Calculated properties

TiO2 (titanium(IV) oxide) (P4_2/nmc, #137) by GLLB-SC => computed electronic band gap 4.5 eV; vs experiment: TiO2 (phase not stated): band gap = 3.0 eV (298 K)
RuNbO4 (Cmmm, #65), +2.4% (100) biaxial strain by DFT (PBE) => longest O bond length in the first coordination shell 2.121 Å, out-of-plane strain ε_⊥ for the (100) orientation -1.841 %
rock-salt lanthanum monotelluride (Fm-3m, #225), +0.75% (110) biaxial strain by PET-OMat-S (machine-learned potential) => strain-induced change in total energy 0.917 meV per atom, mean in-plane stress σ_∥ (positive = tensile) 0.565 GPa
Sc5AlN6 (R32, #155) by DFT (PBEsol) => static k value 111
Ti3PdSi4 (Pm, #6), +2% (001) biaxial strain by DFT (PBEsol) => volume per atom 15 Å³ per atom
B2O3 (diboron trioxide) (R-3c, #167), +1% (0001) biaxial strain by r2SCAN+rVV10 => volume per atom 10 Å³ per atom; vs experiment: unstrained B2O3 (P3121): volume = 9.05 Å³/atom (diffraction)
TiVO4 (Pmn2_1, #31) by CHGNet 0.3.0 (machine-learned potential) => volume per atom 12 Å³ per atom
Sr2RuFeO6 (Fm-3m) by MACE-MPA-0 (machine-learned potential) => polycrystalline longitudinal sound velocity 6.769 km s⁻¹, v_t (polycrystal) 3.567 km s⁻¹, Θ_D (elastic) 511.0 K
InGaO3 (Cm, #8), +2% strain along the [010] axis, no transverse cell relaxation by HSEsol (remark: doubtful: it includes the strain energy of another functional's geometry) => strain-induced change in total energy 10.78 meV per atom
W4GaS8 (F-43m, #216), +1.5% equibiaxial strain in (001), other strain components zero by DFT (PBE) => average nearest-neighbor distance 2.361 Å, shortest S nearest-neighbour distance 2.353 Å, longest S bond length in the first coordination shell 2.637 Å
ordered Zn2Sb0.5As0.5 (P4mm, #99) by PET-MAD-S 1.6 (machine-learned potential) (remark: without LO-TO splitting) => maximum zone-center phonon frequency (no LO-TO splitting) 166 cm-1
Fe6NiO8 (P-1, #2) by PBE+U => formation energy from the elements -1.5 eV/atom
NiCdIn8 (C222) by DFT (PBEsol) => computed electronic band gap 0.0 eV
Hf9Cr4P (P6_3/mmc, #194) by DFT (PBE) => volume per atom 18 Å³ per atom
α-AgF2 (Pbca), -2% uniaxial strain along [100] by rev-vdW-DF2 => N(E) within ~0.4 eV of E_F 0.576 states/eV per atom, strain-induced change in total energy 0.687 meV per atom, axial stress under uniaxial loading (tensile positive) -0.675 GPa
MgZn5Se3Te3 (P3m1, #156) by PET-OMAD-S+D3(BJ) (machine-learned potential) (remark: without LO-TO splitting) => maximum zone-center phonon frequency (no LO-TO splitting) 328 cm-1
W2TeMoO12 (Pmmm, #47) by DFT-LDA (remark: doubtful: the gap is so narrow that the bands may be crossed or inverted) => computed electronic band gap 0.1 eV
ordered Zr0.25Ti0.75O2 (P-4m2, #115), -1.2% (110) biaxial strain by rev-vdW-DF2 => volume per atom 12 Å³ per atom
HfTiPtSe6 (P3m1) by vdW-DF (remark: doubtful: it includes the strain energy of another functional's geometry) => formation energy from the elements -0.9 eV/atom
trigonal barium silicide, -3% (0001) biaxial strain by DFT (PBE) => N(E) within ~0.2 eV of E_F 0.293 states/eV per atom, mean Fermi velocity ⟨v_F⟩ 5.574 10⁵ m/s, strain-induced change in total energy 19.61 meV per atom, mean in-plane stress σ_∥ (positive = tensile) -4.260 GPa
PbVO3 (P4mm, #99), ferromagnetic order by DFT (PBE) => magnetic moment per atom 0.2 μB/atom
Na2F (P-3m1) by DFT (PBEsol) => N(E) within ~0.2 eV of E_F 0.160 states/eV per atom, mean Fermi velocity ⟨v_F⟩ 8.154 10⁵ m/s
WMoSeTe3 (P3m1, #156) by rev-vdW-DF2 => formation energy from the elements -0.2 eV/atom
beta-gallium monoselenide, 0.5 GPa by PBE+D3(BJ) => computed electronic band gap 0.8 eV; vs experiment: GaSe (hexagonal, P63/mmc) at ambient pressure: band gap = 2.04 eV